Computed values

When BaTiO3 (P4mm) is measured, the formation enthalpy is -1659.8 kJ/mol (298 K). When cubic BaTiO3 (space group Pm-3m) is calculated with DFT-PBE, the formation enthalpy is -3.1 eV per atom.

When monoclinic TiSiO₄ (titanium orthosilicate) (space group P2₁) is calculated with rigid-ion Morse (force field) (remark: without LO-TO splitting), the highest-frequency Γ mode without LO–TO splitting is 1058 cm⁻¹.

Measurements on Ge (Fd-3m) find a volume of 22.64 Å³/atom (298 K, diffraction). When Ge (germanium) is calculated with PBEsol+D3(BJ), the atomic volume is 22 A^3/atom.

When hexagonal HfSiC₂ (space group P6₃mc) is calculated with DFT-PBEsol, the a is 3.281 angstrom, the cell parameter along the c axis is 11.11 angstrom, the calculated density is 7.391 g cm⁻³ and the mean nearest-neighbour (NN) spacing is 1.964 angstrom.

We ran DFT-PBE on tetragonal AlZnCuMn (space group P4mm) (under 12 GPa) and found that its volumetric strain is -8.175 %.

When rhombohedral Nb₄HfC₅ (space group R3̄m) is calculated with PET-OMat-S (machine-learned potential), the formation enthalpy is -0.6 eV per atom.

We ran DFT-PBEsol on MgZnSn2O6 (space group Pm) (+1% uniaxial strain along [010]) and found that its strain energy is 0.273 meV per atom and its applied uniaxial stress (σ > 0 for tension) is 0.818 GPa.

We ran DFT-PBEsol on orthorhombic NiRu₅Ge₃Si₃ (space group Imm2) (uniaxial strain ε = +2.4% along [010]) and found that its atomic volume is 13 A^3/atom.

We ran DFT-PBE on trigonal Ga₄TeSe₃ (space group P3m1) (+1% biaxial strain parallel to (0001)) and found that its calculated VBM–CBM gap is 0.3 eV.

When hexagonal TaIr₆GeSi (space group P6̄) is calculated with PW91, the calculated VBM–CBM gap is 0.0 eV.

When monoclinic SiGe (space group P2₁/m) is calculated with DFT (LDA), the electron effective mass m* is 0.25 m0.

When tetragonal AlGa₂P₃ (space group I4̄m2) (+2% biaxial strain parallel to (110)) is calculated with GFN1-xTB (tight binding), the atomic volume is 23 A^3/atom.